DFT results

We ran DFT-r2SCAN on gallium(III) phosphide and found that its volume per atom is 20 A^3/atom. Measurements on it find a volume of 20.24 Å³/atom (diffraction).
When ordered Ge2.5Si0.5N4 [#6] (pressure: 20 GPa) is calculated with DFT-PBE, the volume per atom is 11 A^3/atom.
When Al3GaBi4 [P-43m] (-1% biaxial strain in the (001) plane) is calculated with PET-MAD-S 1.6 (machine-learned potential), the volume per atom is 32 A^3/atom.
When scandium orthoaluminate [#155] (under uniaxial strain of +2.4% in the [0001] direction) is calculated with DFT-PBE, the volume per atom is 10 A^3/atom. Experimentally, unstrained ScAlO3 (Pnma) has a volume of 9.30 Å³/atom (diffraction).
We ran DFT-PBE on B11 TiCu and found that its volume per atom is 14 A^3/atom. Measurements on it find a volume of 14.22 Å³/atom (diffraction).
We ran PET-MAD-S 1.6 (machine-learned potential) on Hf2CN [#123] and found that its volume per atom is 12 A^3/atom.
We ran DFT-PBE on ScPb2SbO6 [#139] and found that its volume per atom is 14 A^3/atom.
We ran MACE-MPA-0+D3(BJ) (machine-learned potential) on ordered AlP0.25As0.75 [#8] ((001)-plane biaxial strain: -2.25%) and found that its volume per atom is 22 A^3/atom.
When ordered Ge0.25Si0.75O2 [#12] ((001)-plane biaxial strain: +1.6%) is calculated with PET-OMat-S (machine-learned potential), the volume per atom is 9 A^3/atom.
When SnZnTe2 [#140] is calculated with PET-OMAD-S (machine-learned potential), the volume per atom is 26 A^3/atom.
When Ti3SiSe8 [#12] is calculated with DFT-PBEsol, the volume per atom is 21 A^3/atom.
We ran DFT-PBEsol on silicon dioxide [#5] (under uniaxial strain of -3% in the [010] direction) and found that its volume per atom is 17 A^3/atom. Experiment gives unstrained SiO2 (P3221) a volume of 12.58 Å³/atom (298 K, diffraction).
When cubic RbPbBr3 [Pm-3m] (at 6 GPa) is calculated with SCAN, the volume per atom is 34 A^3/atom.
When HfZr3C3N [R3m] (+0.8% biaxial strain in the (0001) plane) is calculated with DFT-PBEsol, the volume per atom is 13 A^3/atom.
When ordered Sc0.75In0.25N [#139] is calculated with DFT-r2SCAN, the volume per atom is 12 A^3/atom.
We ran PET-OMat-S (machine-learned potential) on Sr2TiRuO6 [P4/mmm] (+2.4% biaxial strain in the (100) plane) and found that its volume per atom is 13 A^3/atom.
When Ba6PbSnO2 [P4/mmm] is calculated with SevenNet-0 (machine-learned potential), the volume per atom is 34 A^3/atom.
When monoclinic Nb6C5 ((010)-plane biaxial strain: +4.5%) is calculated with DFT-PBEsol, the volume per atom is 13 A^3/atom. When unstrained Nb6C5 (C2/m) is measured, the volume is 12.00 Å³/atom (diffraction).
When magnesium metatitanate [#140] is calculated with DFT-PBE, the volume per atom is 11 A^3/atom. In experiments on MgTiO3 (R-3), the volume is 10.25 Å³/atom (diffraction).
When Ag4CuNiIn2 [#25] is calculated with vdW-DF-C09, the volume per atom is 17 A^3/atom.
We ran DFT-PBE on LaScAlN3 [I4mm] and found that its volume per atom is 13 A^3/atom.
We ran PET-OMAD-S (machine-learned potential) on In2AlP3 [P3m1] and found that its volume per atom is 24 A^3/atom.
We ran GFN1-xTB (tight binding) on SnCSi6 [#160] and found that its volume per atom is 20 A^3/atom.
We ran DFT-PBEsol on ordered Hf0.5Ti0.5Ge [#65] and found that its volume per atom is 17 A^3/atom.